Simulation summary

- orthorhombic Tm3GaO6 (space group Cmc2_1, orthorhombic): r2SCAN shifted to the HSE06 gap refractive index at long wavelengths 1.90, electronic permittivity 3.62, refractive index at 589 nm 1.93, birefringence at long wavelengths 0.034, birefringence at 589 nm 0.036, Abbe number 50
- tetragonal Zr9Ni11 (space group I4/m, tetragonal): r2SCAN meta-GGA volume 15.9 Å³/atom [expt.: volume 16.13 Å³/atom (diffraction)]
- SrCaPdAg (space group Amm2): r2SCAN meta-GGA formation energy -0.47 eV/atom
- tetragonal Ca3Fe2O6 (space group I4/mmm, tetragonal): r2SCAN+U shifted to the HSE06 gap onset of direct absorption at 1 per μm 3.80 eV, calculated onset above band gap 0.36 eV, onset of direct absorption at 10 per μm 3.96 eV, direct absorption at 589 nm 0.00 per μm, efficiency of an ideal solar cell 0.5 μm thick by direct absorption 0.3 %
- orthorhombic TaPtS5 (space group Cmcm, orthorhombic): r2SCAN+rVV10 mean Bader basin volume (Pt) 15.7 Å³, mean Bader basin volume (Ta) 11.3 Å³, mean Bader basin volume (S) 22.2 Å³
- orthorhombic Sr4SbS2 (space group Cmcm, orthorhombic): r2SCAN+rVV10 hole mass (along c) 3.9 m_e, hole mass (along b) 8.2 m_e, hole mass (along a) 17 m_e
- orthorhombic La4AuGaO (space group Cmcm, orthorhombic): r2SCAN meta-GGA formation energy -1.31 eV/atom
- C12H15ClN4O7 (space group P-1): r2SCAN+rVV10 calculated least direct gap 1.57 eV
- tetragonal NiPd4Cu4 (space group I4/mmm, tetragonal): r2SCAN meta-GGA field gradient Vzz (Ni) -4.81 ×10²¹ V/m², field gradient's asymmetry (Ni) 0.00, quadrupole coupling size (Ni) 18.9 MHz, highest NQR line (Ni) 9.43 MHz, field gradient Vzz (Pd) 3.12 ×10²¹ V/m², field gradient's asymmetry (Pd) 0.65
- orthorhombic antimony (space group Imm2, orthorhombic): r2SCAN+rVV10 elastic constant (C44) 7.9 GPa, elastic constant (C55) 7.8 GPa, elastic constant (C66) 11.8 GPa
- BaZr(BO3)2 (space group R-3): r2SCAN meta-GGA r2SCAN gap without the coupling 4.88 eV
- Rb2LiAg3F12 (space group R-3): r2SCAN meta-GGA mean Bader basin volume (Rb) 26.0 Å³, mean Bader basin volume (Li) 3.0 Å³, mean Bader basin volume (Ag) 13.8 Å³, mean Bader basin volume (F) 14.7 Å³